Simulation summary

As measured, AgGaTe2 (I-42d) has a band gap of 1.36 eV. According to DFT-HSE06, chalcopyrite AgGaTe2 has a computed Eg^dir of 1.25 eV.
According to HSE06+D3, Bi4GeS7 in P-3m1 has a computed Eg^dir of 1.06 eV, a computed electronic band gap Eg with SOC included of 0.48 eV, a crystal density of 6.60 g/cm^3 and an energy relative to the most stable decomposition products of 65 meV per atom.
At the DFT-HSE06 level, Mg5SeTe4 in I-4 shows a computed Eg^dir of 3.28 eV and a computed electronic band gap Eg with SOC included of 3.02 eV.
According to DFT-HSE06, weberite-type Na2O7Te2 has a computed Eg^dir of 2.71 eV.
In experiments on Te0.2Se0.8 (alloy, P3121), the band gap is 1.53 eV (film, transmittance and reflectance). At the DFT-HSE06 level, Se4Te in Cc shows a computed Eg^dir of 1.31 eV and a computed electronic band gap Eg with SOC included of 1.11 eV.
At the DFT-HSE06 level, Ga4O7Sr in C2/c shows a computed Eg^dir of 4.35 eV, a computed electronic band gap Eg with SOC included of 4.35 eV, a crystal density of 4.63 g/cm^3 and an energy relative to the most stable decomposition products of -17 meV per atom.
Measurements on AlIn3P4 (alloy, P63mc) find a band gap of 2.05 eV (nanostructure, 300 K, cathodoluminescence). At the DFT-HSE06 level, AlIn3P4 in P-43m shows a computed Eg^dir of 2.02 eV and a computed electronic band gap Eg with SOC included of 1.99 eV.
Measurements on AgInMo2O8 (phase not stated) find an optical gap of 2.25 eV (powder, nanostructure, hydrothermal nanosheets, UV-vis diffuse reflectance). At the DFT-HSE06 level, AgInMo2O8 in C2 shows a computed Eg^dir of 2.13 eV, a computed electronic band gap Eg with SOC included of 1.79 eV, a crystal density of 6.00 g/cm^3 and an energy relative to the most stable decomposition products of 83 meV per atom.
At the DFT-HSE06 level, InTe3 in P1 shows a computed Eg^dir of 1.18 eV and a computed electronic band gap Eg with SOC included of 1.00 eV.
According to DFT-HSE06, Be2GeP4Sn in I-4 has a computed Eg^dir of 1.82 eV and a computed electronic band gap Eg with SOC included of 1.57 eV.
At the DFT-HSE06 level, Bi2Mg4O9 in P-3c1 shows a computed Eg^dir of 2.89 eV and a computed electronic band gap Eg with SOC included of 2.90 eV.
When AgAsSe2 (rocksalt (B1), Fm-3m) is measured, the band gap is 0.9 eV. According to DFT-r2SCAN, AgAsSe2 in R-3m has a computed Eg^dir of 0.94 eV.
At the DFT-HSE06 level, Ba4Nb2O9 in P321 shows a computed Eg^dir of 5.25 eV.
At the HSE06+D3 level, AsInS4 in I-4 shows a computed Eg^dir of 3.38 eV, a computed electronic band gap Eg with SOC included of 2.96 eV, a crystal density of 3.63 g/cm^3 and an energy relative to the most stable decomposition products of 83 meV per atom.
According to DFT-HSE06, FNbO4Zr in Cc has a computed Eg^dir of 4.77 eV and a computed electronic band gap Eg with SOC included of 4.58 eV.
According to DFT-HSE06, GeK2Te4Zn in I-42m has a computed Eg^dir of 1.29 eV and a computed electronic band gap Eg with SOC included of 0.87 eV.